Simulation summary

## orthorhombic C2 Ce1 Ni1 (Amm2, no. 38)
vdW-DF2 results
Ce spin moment: 0.91 Bohr magnetons
measured: ordered moment = 0.25 μB (orthorhombic C2 Ce1 Ni1 type, for Ce, neutron diffraction)

## Ce3Ga3Ge2O10S3 (P-62c)
r2SCANh results
Ce spin moment: 0.94 Bohr magnetons

## NaCeP2Se6 (P21/c)
r2SCAN+D4 results
Ce spin moment: 1.00 Bohr magnetons

## CeCo3B2 (P6/mmm)
AM05 results
Ce spin moment: 0.00 Bohr magnetons
Co spin moment: 0.00 Bohr magnetons

## Ce7Ni3 (P63mc)
r2SCAN+D4 results
Ce spin moment: 0.86 Bohr magnetons

## CeSn3 (Pm-3m)
r2SCAN+D3 results
Ce spin moment: 0.96 Bohr magnetons

## monoclinic Ce1 Cl1 Mo1 O4 (Pc, no. 7)
BLYP results
Ce spin moment: 0.91 Bohr magnetons
Mo spin moment: 0.03 Bohr magnetons

## tetragonal CeB4 (cerium tetraboride) (P4/mbm, no. 127)
r2SCAN results
Ce spin moment: 0.00 Bohr magnetons

## orthorhombic CeSi (cerium monosilicide) (Pnma, no. 62)
LDA results
Ce spin moment: 0.25 Bohr magnetons

## monoclinic Ce1 Cl1 O4 W1 (Pc, no. 7)
PBEsol results
Ce spin moment: 0.74 Bohr magnetons

## tetragonal CeC2 (I4/mmm)
BLYP results
Ce spin moment: 0.56 Bohr magnetons
measured: ordered moment = 1.74 μB (tetragonal, for Ce, 4.2 K)

## skutterudite CeOs4P12
PBEsol results
Ce spin moment: 0.00 Bohr magnetons

## zircon-type cerium(III) vanadate
SCAN results
Ce spin moment: 0.82 Bohr magnetons

## cubic Laves phase CePt2
PBE results
Ce spin moment: 0.68 Bohr magnetons

## orthorhombic CeTe3 (cerium tritelluride) (Cmcm, no. 63)
rev-vdW-DF2 results
Ce spin moment: 0.77 Bohr magnetons

## α-Ce3Al
r2SCAN+D4 results
Ce spin moment: 0.76 Bohr magnetons

## skutterudite CeRu4Sb12
PBEsol results
Ce spin moment: 0.39 Bohr magnetons

## tetragonal Ce1 Cu2 Si2 (I4/mmm, no. 139)
revPBE results
Ce spin moment: 0.43 Bohr magnetons
measured: ordered moment = 0.1 μB (ThCr2Si2 type, for Ce, incommensurate spin-density-wave order, neutron diffraction)

## CePO4 (P21/c)
MS2 results
Ce spin moment: 0.95 Bohr magnetons

## Ce3Pd3Bi4 (I-43d)
PBEsol results
Ce spin moment: 0.00 Bohr magnetons

## cubic CeN (cerium(III) nitride) (Fm-3m, no. 225)
revPBE results
Ce spin moment: 0.35 Bohr magnetons

## tetragonal Ce1 Ru2 Si2 (I4/mmm, no. 139)
BLYP results
Ce spin moment: 0.74 Bohr magnetons

## cubic Ce1 In3 (Pm-3m, no. 221)
HSE06+D3 results
Ce spin moment: 1.00 Bohr magnetons
measured: ordered moment = 0.6 μB (for Ce, neutron scattering)

## C15 Laves phase CeIr2
rev-vdW-DF2 results
Ce spin moment: 0.00 Bohr magnetons

## rhombohedral B8 Ce15 N25 (R-3c, no. 167)
PBE+D3 results
Ce spin moment: 0.09 Bohr magnetons

## CeS (Fm-3m)
LDA results
Ce spin moment: 0.00 Bohr magnetons
measured: ordered moment = 0.57 μB (for Ce)

## tetragonal Ce1 Co1 In5 (P4/mmm, no. 123)
revPBE results
Ce spin moment: 0.76 Bohr magnetons
Co spin moment: 0.09 Bohr magnetons

## cubic CeB6 (cerium hexaboride) (Pm-3m, no. 221)
optB88-vdW results
Ce spin moment: 0.83 Bohr magnetons
measured: ordered moment = 0.7 μB (CaB6 type, for Ce, 1.3 K)

## tetragonal Ce1 In5 Rh1 (P4/mmm, no. 123)
AM05 results
Ce spin moment: 0.57 Bohr magnetons
measured: ordered moment = 0.75 μB (for Ce)

## hexagonal Al3 Ce1 Ni2 (P6/mmm, no. 191)
PBEsol results
Ce spin moment: 0.00 Bohr magnetons

## Ce2O3 (P-3m1)
r2SCAN+rVV10 results
Ce spin moment: 0.89 Bohr magnetons

## filled skutterudite CeFe4P12
PBEsol results
Ce spin moment: 0.00 Bohr magnetons